First-principles data

[DFT-PBEsol] Co3PdPt2 (space group Amm2, no. 38), AFM stacking of FM (110) layers: calculated E_gap = 0.00 eV
[MS-PBEl] La3TiSb5 (space group P63/mcm, no. 193), -2% strain applied along the [11-20] axis: calculated E_gap = 0.00 eV
[DFT-HSE06] D022 niobium trialuminide (space group I4/mmm, no. 139), ε_biax = +1% in the (110) plane: calculated E_gap = 0.00 eV [measured: unstrained NbAl3 (phase not stated): band gap = 0 eV (metallic, no gap)]
[DFT-PBEsol] WNb6 (space group I4/mmm, no. 139): calculated E_gap = 0.00 eV
[HLE16] Pb3SnSeTe2S (space group Fmm2) (remark: doubtful: the cells may differ in a second way, such as a distortion that only some of them made, so their differences needn't come from the stated change): calculated E_gap = 1.11 eV
[HSE12s+SOC] ZrNb3C2P2 (space group P3m1, no. 156): calculated E_gap = 0.00 eV
[DFT-HSE06] MgGa2SSe3 (space group P1), +2% uniaxial strain along [001], other dimensions held: calculated E_gap = 2.98 eV
[GW (G0W0 from HSE06)] β-quartz silicon(IV) oxide: calculated E_gap = 9.33 eV [measured: SiO2 (amorphous, fused silica): band gap = 8.9 eV]
[DFT-HSE06] dimanganese nitride (Mn2N) (space group P63/mmc, no. 194): calculated E_gap = 0.00 eV
[optB86b-vdW] monoclinic purple tungsten oxide: calculated E_gap = 0.00 eV
[HSE06@PBE] KAg2PS4 (space group I-42m): calculated E_gap = 2.37 eV [measured: optical gap = 2.92 eV (at an unstated temperature, from a Tauc plot)]
[DFT-PBEsol] Li3NbS2Se2 (space group Cc, no. 9) (remark: doubtful: a label or description may not fit the structure that was computed): calculated E_gap = 2.42 eV
[GW (G0W0 from r²SCAN)] La3In3Se2S4 (space group P1, no. 1): calculated E_gap = 1.80 eV
[DFT-HSE06] Pb4SSeTe2 (space group Imma), Imma order with 46% unlike pairs: calculated E_gap = 0.97 eV
[HSE06+D3(BJ)] BiSbSeTe2 (space group R3m, no. 160): calculated E_gap = 0.43 eV
[GLLB-SC] Ge3Cl2Br4 (space group P-3m1, no. 164), ε_biax = +3.6% in the (0001) plane: calculated E_gap = 3.59 eV
[DFT-HSE06] NaYSSe (space group R3m, no. 160): calculated E_gap = 2.84 eV
[DFT-HSE06] In2Ga2BN5 (space group R3m, no. 160): calculated E_gap = 1.26 eV
[DFT-PBEsol] KIrSe2 (space group R-3m, no. 166), keeping the KIrS2 lattice: calculated E_gap = 0.99 eV
[DFT-r2SCAN] BaGa4O7 (space group Pmn21, no. 31), +1% (001) biaxial strain, out-of-plane dimension fixed: calculated E_gap = 3.39 eV
[HSEsol] PbSn4S2Te3 (space group I4/mmm, no. 139): calculated E_gap = 0.00 eV
[DFT-PBEsol] shandite-type Ni3In2Se2, ε_biax = +2% in the (0001) plane: calculated E_gap = 0.00 eV
[DFT-HSE06] lithium tetraselenophosphate (Li3PSe4) (space group Pmn21, no. 31), ε_biax = -2.4% in the (010) plane: calculated E_gap = 2.91 eV
[DFT-r2SCAN] ordered Mg0.5Zn0.5Na2SiSe4 (space group Amm2, no. 38), external pressure of 3 GPa: calculated E_gap = 1.84 eV